First-principles data

CuCsS4 (C2/c, No. 15) by r²SCAN -> cell volume per atom 27.6 Å^3/atom; vs experiment: CuCsS4 (P212121): volume 25.62 Å³/atom (diffraction)
lanthanum niobate (LaNbO4) (P21/c, No. 14), temperature: 300 by Boltzmann equation in r²SCAN -> lattice thermal conductivity (κxx + κyy + κzz)/3 at 300 K in r2SCAN 2.97 W m-1 K-1, lattice thermal conductivity along the least conductive direction at 300 K (BTE, r2SCAN) 2.32 W m-1 K-1, max/min LTC anisotropy at 300 K (DFT-r2SCAN + BTE) 1.55, mode-averaged phonon linewidth normalized by frequency at 300 K with the r2SCAN meta-GGA 2.7 %, relative coherence contribution to the lattice thermal conductivity at 300 K (BTE, r2SCAN) 18 %
Hf3Pb (I4/mmm) by r²SCAN -> magnetic moment 0.00 μB/atom
CrVO4-type gallium phosphate (Cmcm, No. 63) by r²SCAN (remark: without LO-TO splitting) -> highest phonon wavenumber at q = 0 (without LO–TO splitting) 1172 1/cm
PbFCl-type barium fluoroiodide by HSE -> computed E_gap 4.99 eV
Ga2InSe3 (C2/m, No. 12) by an independent-particle absorption spectrum (r²SCAN+rVV10, shifted to HSE06's gap) -> birefringence Δn at 589 nm 0.027, index of refraction at 589 nm 2.94, computed blueshift of the optical absorption onset from the electronic band gap 0.19 eV
CoCuAl2 (Cmme) by GGA-PBEsol -> electron-phonon resistivity at 300 K 17.2 uOhm cm
LiCuBr2 (I-42d) by r²SCAN -> cell volume per atom 23.7 Å^3/atom
lithium telluride (Li2Te) (P4/nmm, No. 129) by r²SCAN+rVV10 -> formation energy from the elements -1.12 eV per atom; vs experiment: Li2Te (Fm-3m): formation enthalpy -85 kcal/mol (298 K)
In6MoO12 (R-3) by r²SCAN -> mass density 6.94 g/cm³, cohesive energy per atom 4.72 eV per atom
BePtIrTc (P4mm, No. 99) by time-dependent r²SCAN -> energy loss at the strongest EEL peak by time-dependent density functional theory 29.4 eV
Ca2CN2I2 (C2/m, No. 12) by rev-vdW-DF2 -> cell volume per atom 25.3 Å^3/atom
SnSr3Se4 (R3m, No. 160) by r²SCAN+rVV10 -> me* 0.28 m₀
potassium tribromide (KBr3) (Pbca, No. 61) by DD-r²SCANH with spin-orbit coupling -> DD-r²SCANH direct–fundamental gap difference Eg,dir − Eg 0.03 eV
Ba2TiTeO6 (Fm-3m) by HSE -> cell volume per atom 14.1 Å^3/atom
Rb3Au3Sb2 (R-3m) by an independent-particle absorption spectrum (r²SCAN, shifted to HSE06's gap) -> independent-particle electronic dielectric constant 8.36, polarization anisotropy of the absorption onset 0.14 eV, computed blueshift of the optical absorption onset from the electronic band gap 0.46 eV
Li2NiMnO4 (P2/c) by r²SCAN+U -> magnetic moment 0.00 μB/atom
OsRePrB2 (F222, No. 22) by r²SCAN (remark: 4f moments left out) -> magnetic moment 0.00 μB/atom
VZrNiN2 (I4mm, No. 107) by r²SCAN -> magnetic moment 0.00 μB/atom
HgAu2Pd (P4/mmm, No. 123) by r²SCAN -> magnetic moment 0.00 μB/atom
half-Heusler yttrium platinum bismuthide by r²SCAN+rVV10 -> formation energy from the elements -1.16 eV per atom
Sn5Sc6 (Ibam, No. 72) by r²SCAN -> magnetic moment 0.00 μB/atom
K3P4F3 (P2/m) by an independent-particle absorption spectrum (r²SCAN+rVV10, shifted to HSE06's gap) -> birefringence Δn at 589 nm 1.051, index of refraction at 589 nm 2.64, computed blueshift of the optical absorption onset from the electronic band gap 0.22 eV
Li2GeI4 (Fmm2, No. 42) by r²SCAN -> magnetic moment 0.00 μB/atom